Computed values

With HSE06, we obtain for K2NiF4-type Ba2O4Sn a calculated bandgap energy of 4.46 eV.

Calculations on B4Ca2Ir3Pt3 (#191) with r2SCAN yield a density of 13.01 g/cm³, an atomisation energy per atom of 6.22 eV atom⁻¹ and a DOS(EF) of 0.30 per eV per atom.

Calculations on B2CoTa2 (#71) with PBE yield a calculated bandgap energy of 0.00 eV.

With r2SCAN, we obtain for Hf2NiS (#194) a cell volume per atom of 17.6 Å3/atom.

Calculations on F2Sr (#136) with r2SCAN yield a density of 3.58 g/cm³, an energy relative to the most stable decomposition products of 135 meV/atom and an atomisation energy per atom of 5.29 eV atom⁻¹. Experiment gives F2Sr (Fm-3m) a density of 4.24 g/cm³ (theoretical full density) and a cohesive energy of 5.28 eV per atom (heats of formation).

Calculations on AgF5Mn (#15) with r2SCAN+U yield a density of 4.38 g/cm³, an energy relative to the most stable decomposition products of 2 meV/atom and a DOS(EF) of 0.19 per eV per atom.

With r2SCAN, we obtain for NiCrF6 (R-3) a density of 4.09 g/cm³, an energy relative to the most stable decomposition products of -48 meV/atom and an atomisation energy per atom of 4.25 eV atom⁻¹.

Calculations on Fe8N (I4/mmm) with PBEsol yield a ρph(300 K) along the most conductive axis of 25.28 μΩ cm, an average transport spin polarization P (phonon scattering only) of 48 %, a magnitude of the mean spin polarization P of the phonon-limited conductivity of 48 % and a maximum spin polarization of the phonon-limited current over all directions of 55 %.

Calculations on Cl3MoSe (#12) with r2SCAN+rVV10 yield a density of 3.98 g/cm³, an energy relative to the most stable decomposition products of 39 meV/atom and an atomisation energy per atom of 3.51 eV atom⁻¹.

Calculations on BiI2SeTl (#11) with rev-vdW-DF2 yield a density of 6.60 g/cm³.

With r2SCAN, we obtain for Hf4LaZn8 (#191) a cell volume per atom of 17.9 Å3/atom.

With r2SCAN, we obtain for CsPb2BiO6 (C2/m) a density of 6.34 g/cm³ and an atomisation energy per atom of 3.69 eV atom⁻¹.

With PBEsol+DMFT at 600 K with a fixed double counting, paramagnetic, we obtain for NiS4Zr2 (#12) (double counting: fixed, kelvin: 600) an Eg (DMFT, paramagnetic) of 0.0 eV, a DMFT mass enhancement of 2.2, a γ per formula unit (DMFT) of 8.9 mJ/(mol K²), a maximum single-axis long-lived local moment of the paramagnetic phase from DMFT of 0.4 μ_B and a largest instantaneous local magnetic moment along one axis from DMFT of 1.05 μ_B.

Calculations on SiTe2Ti2 (#166) with PBE yield a formation energy per atom of -0.60 eV atom⁻¹.

Calculations on double perovskite Ba2EuNbO6 (#225) with PBE yield a density of 6.45 g/cm³, an energy relative to the most stable decomposition products of 11 meV/atom, an atomisation energy per atom of 6.03 eV atom⁻¹ and a DOS(EF) of 0.79 per eV per atom. Experiment gives it a density of 6.75 g/cm³.

With PBE, we obtain for CrVO4-type O4PV (#63) a cell volume per atom of 11.0 Å3/atom. As measured, O4PV (Cmcm) has a volume of 10.65 Å³/atom (diffraction).

With r2SCAN, we obtain for kalsilite (AlKO4Si) (#173) an electronic dielectric permittivity εel (r2SCAN meta-GGA) of 2.34.

With r2SCAN, we obtain for EuGaO3 (#62) a net magnetic moment μ of 1.20 μB per atom.

Calculations on CrNbO6Tc (#102) with a test of r2SCAN+U's magnetic order (no splitting calculated) yield a HSE06 mean altermagnetic band splitting of 0.000 eV.

With DD-RSH-CAM with spin-orbit coupling, we obtain for Li4P2Zn (#160) a calculated bandgap energy of 2.08 eV.

With r2SCAN+rVV10, we obtain for (N4H4)(Cl2)2 (P-1) a density of 2.00 g/cm³, an energy relative to the most stable decomposition products of 386 meV/atom and an atomisation energy per atom of 2.87 eV atom⁻¹.

Calculations on FeAuF6 (R-3) (start: HSE06) with DFT (HSE06) yield a HSE06 generalized Kohn–Sham gap underlying the G₀W₀ calculation of 2.68 eV.

Calculations on CrO6Sr2V (#225) with r2SCAN+U yield a calculated min. direct gap of 1.16 eV.

Calculations on La3BeCrS7 (P63) with HSE06 yield a calculated min. direct gap of 2.18 eV.

With PBEsol, we obtain for brannerite-type O6ThTi2 a density of 6.16 g/cm³. Experiment gives O6ThTi2 (C2/m) a density of 6 g/cm³ (β, brannerite, single crystal, directly measured).

With r2SCAN+rVV10, we obtain for Cr2Mn3Se6 (#164) a cell volume per atom of 20.1 Å3/atom.

With r2SCAN+U, we obtain for F5MnRb2 (#123) a density of 3.52 g/cm³ and an energy relative to the most stable decomposition products of -13 meV/atom.

Calculations on CaC2 (C2/m) with r2SCAN yield a density of 2.18 g/cm³ and an atomisation energy per atom of 5.89 eV atom⁻¹. In experiments on CaC2 (triclinic), the density is 2.2 g/cm³ (pycnometric).

Calculations on BeIrSi (#62) with r2SCAN yield a formation energy per atom of -0.58 eV atom⁻¹.

With r2SCAN+rVV10, we obtain for ordered Na0.8Li0.2I (#71) a net magnetic moment μ of 0.00 μB per atom.

With r2SCAN, we obtain for Th5C3H4 (#71) a net magnetic moment μ of 0.07 μB per atom.

Calculations on LiCaBi (F-43m) with r2SCAN yield a formation energy per atom of -0.86 eV atom⁻¹.